formula  space group  case  method  mean atomic volume [Å^3/atom]  experiment
Ba2SrTi3O9  Cm  -0.5% biaxial strain in the (001) plane  MACE-MPA-0+D3(BJ) (machine-learned potential)  12.6  -
ScGa3Al2N6  P3m1  -  GGA-PBE  11.9  -
ScAlB2N4  P-6m2  -  rev-vdW-DF2  11.0  -
rock-salt HfN  -  -  GGA-PBE  11.8  volume 11.53 Å³/atom (diffraction)
GeSc2SeTe3  Imm2  -  GGA-PBEsol  26.7  -
TaNb3N4  C2/m  at 2.5 GPa  r²SCAN  10.7  -
Sn2SSe  Pmn21  at 1.5 GPa  rVV10  26.2  -
Pb2RuTiO6  I4/m  -  MACE-MPA-0 (machine-learned potential)  12.7  -
Ti2IrCu  P4/mmm  -  MACE-MPA-0 (machine-learned potential)  14.7  -
BiCu3S3  R-3  +0.8% biaxial strain in the (0001) plane  GGA-PBE  19.3  unstrained BiCu3S3 (P212121): volume 19.26 Å³/atom (diffraction)
Mn6PbO8  Fm-3m  -  PBE+U  15.8  -
Mg3Cu3As4  P-43m  -  AM05  19.6  -
WMoSeSTe2  P3m1  -  rev-vdW-DF2  22.0  -
MoRuN2  P3m1  -  GGA-PBEsol  9.9  -
beta-Co  -  -  PBE+rVV10L  10.8  volume 11.13 Å³/atom (diffraction)
SnGeSi2O8  Imm2  -  SevenNet-l3i5 (machine-learned potential)  9.5  -